Calculations on ZrHfSi3 (Cc, no. 9) (biaxial ε_∥ = -1.2%, (001) plane) with r²SCAN yield a longest Si bond length in the first coordination shell of 3.092 angstrom and a lattice strain Δd/d_0 of the (001) planes of 1.420 %.
With rigid-ion Morse (force field), we obtain for TiSi2O6 (C2, no. 5) (biaxial ε_∥ = -1.5%, (001) plane) a lowest zone-center optical phonon frequency (negative if imaginary) of 129.8 cm^-1.
Experiment gives unstrained ZnS (F-43m) an electronic permittivity of 5.13. Experiment gives unstrained ZnS (β, F-43m) a refractive index of 2.4. With PBEsol, we obtain for zinc-blende ZnS (F-43m) (+2% biaxial strain in the (001) plane) a lowest zone-center optical phonon frequency (negative if imaginary) of 269.1 cm^-1, an average ε_∞ of 6.087 and a polarization-averaged long-wavelength refractive index of 2.467.
With PBEsol, we obtain for SnZrPb2O6 (P4/mmm, no. 123) an electron band mass of 0.29 mₑ.
With LDA, we obtain for BiFe2SbO6 (Cm) (remark: doubtful) an electronic density of states near the Fermi level (within about 0.2 eV) of 0.160 states/eV per atom and a near-E_F spin polarization of -15.05 %.
With r²SCAN, we obtain for B2 RuHf (Pm-3m) (remark: without LO-TO splitting) an ω_max(Γ) of 170 cm^-1.
With MACE-MPA-0 (machine-learned potential), we obtain for CSi2O6 (C2, no. 5) a lowest zone-center optical phonon frequency (negative if imaginary) of 132.6 cm^-1.
Calculations on Au6BSi2 (P-62m, no. 189) with PBEsol yield an a-axis length of 7.781 angstrom, a density ρ of 14.27 g/cm^3 and a ⟨d_NN⟩ of 2.472 angstrom.
In experiments on Mg2SiO4 (Pnma), the formation enthalpy is -2174 kJ/mol (298 K). With PBE+D3, we obtain for forsterite (Mg2SiO4) (Pnma) (remark: doubtful: it includes the strain energy of another functional's geometry) an enthalpy of formation of -2.9 eV atom⁻¹.
With PBE, we obtain for PbCdSSe (R3m, no. 160) an enthalpy of formation of -0.5 eV atom⁻¹.
With PBE, we obtain for lutetium niobate (P2/c, no. 13) an enthalpy of formation of -3.2 eV atom⁻¹.
Experimentally, PbO (P4/nmm) has a band gap of 1.94 eV (an indirect gap, at 300 K, by optical absorption, on a single crystal). With PBE0@PBE, we obtain for α-lead(II) oxide a theoretical band gap of 2.7 eV.